First-principles data

[HSE] fergusonite LaNbO4 (C2/c): calculated band gap = 5.4 eV; vs expt.: band gap 4.35 eV (monoclinic fergusonite, powder, UV-vis diffuse reflectance)
[r²SCAN+rVV10] rhombohedral PtTe (R-3m): calculated band gap = 0.0 eV; vs expt.: band gap 0 eV (a metal, no gap)
[DD-r²SCANH] periclase (MgO): calculated band gap = 8.7 eV; vs expt.: band gap 8.0 eV (NaCl type)
[r²SCAN] rhombohedral AgAlO6Ti2 (R-3): calculated band gap = 2.6 eV
[HSE] Na4SiO4 (P-1): calculated band gap = 5.0 eV
[DD-r²SCANH] orthorhombic LiO5PTi (Aem2): calculated band gap = 6.8 eV
[HSE] tetragonal Nd2O2Se (I4/mmm) (remark: 4f levels left out): calculated band gap = 3.2 eV
[HSE] rhombohedral PrRbSe2 (R-3m) (remark: 4f levels left out): calculated band gap = 2.6 eV
[r²SCAN] monoclinic Ca3Mg2Sb2Te2 (C2/c): calculated band gap = 1.5 eV
[HSE] cubic Lu2MgTe4 (Fd-3m): calculated band gap = 1.4 eV
[HSE] CrUO5(SO4) (P21/c): calculated band gap = 3.8 eV
[HSE] monoclinic As2Hf2S7 (Pm): calculated band gap = 1.4 eV